Computed values

[SOGGA11-X] anatase-type ZrO2 in I41/amd: calculated Eg (direct) = 8.058 eV [lab value: ZrO2 (monoclinic, P21/c): smallest direct gap 5.3 eV (electron energy loss spectroscopy)]
[LDA] ordered Ge0.75Si0.25 in C2/m: calculated Eg (direct) = 0.654 eV
[MGGAC] lead titanium fluoride PbTiF6 in Fm-3m, ε_[001] = -1.5%, uniaxial: calculated Eg (direct) = 4.009 eV
[HSE06] Ba2 I1 P1 in R-3m: calculated Eg (direct) = 1.891 eV